rhombohedral zinc tin antimonide (ZnSnSb₂) (R32, No. 155), temperature: 300 by Boltzmann equation in PET-MAD, on a structure that the potential relaxed and DFT didn't → wave-like tunneling fraction of κL at room temperature from the Boltzmann transport equation with a machine learning potential 6.15 %, four-phonon scattering rate normalized to the total rate for heat-carrying phonons at room temperature (BTE with MLP force constants) 20.2 %, Λ at κ_cum/κL = 0.5 (MLP-based phonon BTE, 300 K) 32.4 nm, a-axis lattice thermal conductivity at room temperature (BTE, machine-learned potential) 1.62 W/(m K), κ_lat along the b axis at room temperature from the phonon Boltzmann equation with a machine-learned potential 1.62 W/(m K), κL along c at room temperature (MLIP-BTE) 1.99 W/(m K); vs measured: ZnSnSb2 (I-42d): thermal conductivity = 4.1 W/(m K) (polycrystal, 85% dense, 295 K, less the electrons' part, laser flash)